Crystal; Symmetry; System; lab value; Method; Remark; Result
orthorhombic Ba2BiNbO6; Amm2; at 7.5 GPa; -; DFT-PBEsol; -; volume 14.9 Å³/atom
Ag3AsS3; R3c; -; volume 20.83 Å³/atom (35 K, diffraction); vdW-DF-cx; -; volume 20.4 Å³/atom
orthorhombic PtNiCu2Al4; Pmmm; -2% biaxial strain in the (001) plane; -; DFT-PBE; -; "density of states N(E) averaged over approximately E_F ± 0.2 eV 0.258 states/eV per atom; strain energy per atom 2.960 meV/atom; mean in-plane stress (negative in compression) -1.391 GPa"
orthorhombic PbZnO2; Pmma; on the lattice of SnZnO2; -; DFT (LDA); -; computed bandgap 0.35 eV
tetragonal barium carbide; I4/mmm; on the lattice of SrC2; -; DFT-PBE; -; "frequency of the lowest Γ-point optical mode (negative values denote imaginary frequencies) 118.5 cm⁻¹; ε_∞ (isotropic average) 3.939"
Na5AuO2S; P4/mmm; -; -; DFT-PBE; -; "lattice parameter a 4.593 Å; lattice parameter c 8.558 Å; volumetric mass density 3.458 g/cm^3; average distance from each atom to its closest neighbor 2.289 Å; shortest S nearest-neighbour distance 3.033 Å; maximum first-shell S–neighbour separation r_max 3.248 Å"
trigonal GaBiO4; P3_121; -; -; DFT-PBE; doubtful; m_h* (harmonic average over directions) 5.138 m₀
monoclinic Cr3Se4; C2/m; -; ordered moment 3 μB (for Cr, 4.2 K, Cr II site); DFT (LDA); -; "density of states N(E) averaged over approximately E_F ± 0.2 eV 0.417 states/eV per atom; degree of spin polarisation around E_F 42.81 %; largest atomic spin magnetic moment 3.063 μB"